TaWCN [Cm] | PET-MAD-S 1.6 (machine-learned potential) | G_VRH: 185.9 GPa | polycrystalline Young's modulus (Hill): 458.0 GPa | isotropic Poisson ratio (VRH): 0.232 | isotropic aggregate VP: 5.925 km s⁻¹ | polycrystalline shear wave velocity: 3.500 km s⁻¹ | elastic-constant Debye temperature TD: 524.0 K
Ti3Co3Ge2Si [P-6] | DFT (r2SCAN) | electronic density of states near the Fermi level (within about 0.2 eV): 0.700 states/eV per atom
WS3 [P4/nmm] | revPBE (remark: doubtful: it includes the strain energy of another functional's geometry) | structural energy difference relative to the P6/mmm form: -62.23 meV per atom
ScSiGeNbO8 [I-4m2] | DFT (LDA) | electron band mass: 2.10 m₀
MnSbO3 [R3m], ε_biax = -3% in the (0001) plane | RPBE | magnetic moment per atom: 0.8 μ_B/atom
B2AlP3 [Imm2] | DFT-PBEsol | bulk modulus: 131 GPa
ordered In0.25Ga0.75Te0.125Se0.875 [P3m1] | PBE+D3(BJ) | volume: 26 Å³/atom
ordered MnZr0.5Ti0.5O3 [R3], ε_biax = +2.4% in the (0001) plane | rigid-ion Morse (force field) (remark: not the ground state) | energy relative to the unstrained structure: 11.38 meV per atom | direction-averaged in-plane stress σip (positive for tension): 6.293 GPa
Rb5CuSe3 [P-62m], ε_biax = +3% in the (11-20) plane | DFT-PBE | softest optical mode frequency at q = 0 (negative if unstable): 27.65 cm-1
TaV2N3 [Cm] | MACE-MPA-0 (machine-learned potential) | E_f: -1.0 eV/atom
KYS2 [R-3m], ε_biax = -1.5% in the (0001) plane | PET-OMat-S (machine-learned potential) | volume: 26 Å³/atom; vs measured: unstrained KYS2 (R-3m): volume = 25.54 Å³/atom (293 K, diffraction)
ordered Hf0.75Zr0.25O2 [Cmmm], pressurized to 15 GPa | DFT-PBEsol | volume: 10 Å³/atom
FeCoSn2 [P6/mmm], +1.2% biaxial strain in the (0001) plane | DFT-PBE | strain along the (0001) plane normal: -0.553 %
Mg2BiSb3O12 [Cmm2] | DFT (r2SCAN) | length of lattice vector a: 6.646 angstrom | unit-cell parameter b: 6.674 angstrom | cell parameter along the c axis: 9.397 angstrom | density: 6.494 g/cm3 | mean nearest-neighbor separation: 1.997 angstrom
PtRuNi2Si4 [Pm] | SevenNet-0 (machine-learned potential) | E_f: -0.6 eV/atom
Hf3N2O3 [Cmcm], uniaxially strained by +0.75% along [001] | DFT-PBE | calculated VBM–CBM gap: 3.3 eV